Computed values

Within DFT (PBEsol), 2H-YCuO₂ is found to have a VRH shear modulus G of 34.96 GPa, an E_Hill of 96.10 GPa, a second-order elastic constant C11 of 188.9 GPa, a second-order elastic constant C12 of 68.43 GPa and a second-order elastic constant C13 of 94.78 GPa.

Within PET-OMAD-S (machine-learned potential), AlBN₂ [P4̄m2] is found to have a VRH shear modulus G of 165.6 GPa, an E_Hill of 410.1 GPa, a second-order elastic constant C11 of 538.5 GPa, a second-order elastic constant C12 of 52.71 GPa, a second-order elastic constant C13 of 168.9 GPa and a second-order elastic constant C33 of 495.8 GPa.

Measurements on unstrained Mg2Si (Fm-3m) find a shear modulus of 47.6 GPa (single crystal, isotropic average of measured single-crystal elastic constants) and a Poisson's ratio of 0.18. Measurements on unstrained Mg2Si (antifluorite, Fm-3m) find a Young's modulus of 120 GPa. Within DFT (PBEsol), beta-Mg₂Si (+3% uniaxial strain along [001]) is found to have a VRH shear modulus G of 42.00 GPa, an E_Hill of 99.13 GPa, a strain energy of 5.925 meV atom⁻¹, a uniaxial stress (tension positive) of 3.196 GPa, a ν_VRH of 0.180 and a longitudinal wave speed cL in a polycrystal of 7.379 km s⁻¹.

Within PET-OMAD-S (machine-learned potential), A15 V3Sn [Pm-3n] is found to have a VRH shear modulus G of 41.97 GPa, an E_Hill of 116.0 GPa, a second-order elastic constant C11 of 240.6 GPa, a second-order elastic constant C12 of 125.5 GPa, a second-order elastic constant C44 of 33.89 GPa and a ν_VRH of 0.382.

ordered Cs₀.₅Rb₀.₅Cl [P4/mmm] was studied in PET-OMAD-S (machine-learned potential), where its VRH shear modulus G equals 7.27 GPa, its E_Hill equals 18.66 GPa, its Γ-point frequency of the computational cell's topmost phonon branch equals 127.1 cm⁻¹, its E_mix (ref. RbCl and CsCl, both Fm3̄m) equals 10.48 meV atom⁻¹, its ν_VRH equals 0.284 and its longitudinal wave speed cL in a polycrystal equals 2.769 km s⁻¹.

Within PET-OMAD-S (machine-learned potential), CsCl-type TlCa [Pm3̄m] is found to have a VRH shear modulus G of 15.76 GPa, an E_Hill of 41.05 GPa, a second-order elastic constant C11 of 42.75 GPa, a second-order elastic constant C12 of 30.59 GPa, a second-order elastic constant C44 of 29.18 GPa and a ν_VRH of 0.302.

Within PBEsol+D3, delafossite AlCuO₂ [R3̄m] is found to have a VRH shear modulus G of 72.34 GPa, an E_Hill of 192.1 GPa, a second-order elastic constant C11 of 319.0 GPa, a second-order elastic constant C12 of 76.59 GPa and a second-order elastic constant C13 of 87.76 GPa.

Within PET-OMAD-S (machine-learned potential), HfZr2CN2 [P3m1] is found to have a VRH shear modulus G of 147.9 GPa, an E_Hill of 366.3 GPa, a second-order elastic constant C11 of 422.6 GPa, a second-order elastic constant C12 of 126.6 GPa, a second-order elastic constant C13 of 153.7 GPa and a second-order elastic constant C33 of 387.2 GPa.

Experiment gives ZnSe (F-43m) a shear modulus of 29.1 GPa, a Young's modulus of 67.2 GPa (polycrystal, 298 K, chemical vapour deposited), a C11 of 81 GPa (298 K), a C12 of 49.8 GPa (cubic) and a C44 of 44.1 GPa (cubic ZnS structure). Within DFT (PBEsol), zinc-blende ZnSe [F-43m] is found to have a VRH shear modulus G of 28.72 GPa, an E_Hill of 75.24 GPa, a second-order elastic constant C11 of 89.63 GPa, a second-order elastic constant C12 of 54.07 GPa and a second-order elastic constant C44 of 39.62 GPa.

Within EAM (force field), Mo₃Ti [P2/m] is found to have a VRH shear modulus G of 97.86 GPa, an E_Hill of 253.3 GPa, a ν_VRH of 0.294, a longitudinal wave speed cL in a polycrystal of 6.222 km s⁻¹, a speed of sound (shear waves, polycrystal) of 3.360 km s⁻¹ and a θD^el of 442.4 K.

In the lab, TiB2 (P6/mmm) shows a shear modulus of 259 GPa (polycrystal, dynamic resonance), a Young's modulus of 530 GPa (hexagonal), a C11 of 690 GPa (hexagonal, single crystal, 298 K), a C12 of 48 GPa (single crystal, dynamic resonance), a C13 of 99 GPa (hexagonal) and a C33 of 440 GPa (hexagonal, single crystal, 298 K). hexagonal TiB₂ was studied in DFT (PBEsol), where its VRH shear modulus G equals 271.1 GPa, its E_Hill equals 606.6 GPa, its second-order elastic constant C11 equals 679.6 GPa, its second-order elastic constant C12 equals 67.88 GPa, its second-order elastic constant C13 equals 109.4 GPa and its second-order elastic constant C33 equals 475.8 GPa.

Within MACE-MPA-0+D3(BJ) (machine-learned potential), NaN₃ [R3̄m] is found to have a VRH shear modulus G of 15.59 GPa, an E_Hill of 40.52 GPa, a second-order elastic constant C11 of 46.75 GPa, a second-order elastic constant C12 of 13.74 GPa, a second-order elastic constant C13 of 24.83 GPa and a second-order elastic constant C33 of 117.3 GPa.